Simulation summary

formula	symmetry	case	functional	V/N [Å³/atom]	experimental value
greenockite (CdS)	-	under biaxial strain of -0.8% in the (0001) plane	Stillinger-Weber (force field)	24.5	unstrained CdS (P63mc): volume = 25.12 Å³/atom (diffraction)
WP2	Cmc21	+1% biaxial strain in the (100) plane	GGA-PBE	15.1	unstrained WP2 (Cmc21): volume = 14.64 Å³/atom (diffraction)